HSE run on orthorhombic TiCaAsBr [Pmm2] finished: calculated band gap = 0.00 eV
PW91 run on trigonal NiPtRuSi₆ [P3m1] finished: calculated band gap = 0.00 eV
revTPSS run on BaAl2SnO6 [I-42m] finished: calculated band gap = 0.75 eV
HSE06@PBE run on trigonal ZnMgSe₂ [P3m1] finished: calculated band gap = 2.49 eV
GGA-PBEsol run on orthorhombic TaLaCa₂O₆ [Pmm2], on the lattice of Pb2LaTaO6 finished: calculated band gap = 2.28 eV
HSE06@PBE run on InGaSSe [P3m1] finished: calculated band gap = 1.39 eV
GLLB-SC run on cubic perovskite CsCaF3 [Pm-3m] finished: calculated band gap = 12.53 eV
r2SCAN+SOC run on tetragonal ReW₇ [P-4m2] finished: calculated band gap = 0.00 eV
AM05 run on trigonal ScLaO₃ [P3m1] finished: calculated band gap = 3.53 eV; vs measured: ScLaO3 (Pnma): band gap 6.0 eV (onset of optical conductivity)
PBE0@PBE run on tetragonal CsGeI₃ [P4/mbm], on the lattice of CsSnI3 finished: calculated band gap = 2.15 eV; vs measured: unstrained CsGeI3 (R3m): band gap 1.53 eV
GGA-PBE run on rhombohedral Ge₄TeSe₃ [R3m] (remark: doubtful: the k-points may have missed a band edge, or a crossing of bands) finished: calculated band gap = 0.34 eV
revPBE run on trigonal Cr₅P₄I₄ [P3m1] finished: calculated band gap = 0.00 eV
revPBE+D3(BJ) run on tetragonal Cu₂MgO₄ [I4₁/a], at 1.5 GPa finished: calculated band gap = 0.59 eV
r²SCAN run on CoPdNi2Si2Ge2 [Pm] finished: calculated band gap = 0.00 eV
PW91 run on cubic CuRh [Pm-3m], at 12 GPa finished: calculated band gap = 0.00 eV
GGA-PBE run on rhombohedral FeCdOS [R3m] finished: calculated band gap = 0.00 eV
PW91 run on CaMg2I6, sheet finished: calculated band gap = 3.68 eV
GGA-PBE run on monoclinic Zn₁₃Fe [C2/m], -1% biaxial strain in the (001) plane finished: calculated band gap = 0.00 eV
GGA-PBE run on tetragonal Sn₂CaBaO₆ [P4/mmm] finished: calculated band gap = 1.31 eV
LDA run on orthorhombic Ti₂CaSrO₆ [Imm2] finished: calculated band gap = 2.25 eV
LDA run on trigonal Nb₃TiHf₂N₆ [P3m1], +3% uniaxial strain along [11-20] finished: calculated band gap = 0.00 eV
PBE+D3(BJ) run on wurtzite ZnTe, +3% biaxial strain in the (0001) plane, other dimensions held finished: calculated band gap = 1.07 eV; vs measured: ZnTe (P63mc): band gap 2.3 eV (nanostructure, micro-photoluminescence of single nanowires at room temperature)
GGA-PBEsol run on tetragonal HfPbO₃ [I4/m], +3% biaxial strain in the (001) plane finished: calculated band gap = 2.37 eV; vs measured: unstrained HfPbO3 (perovskite, Pbam): band gap 3.4 eV (optical measurement)
HSE run on Pb5S3Se2 [R-3m] finished: calculated band gap = 0.71 eV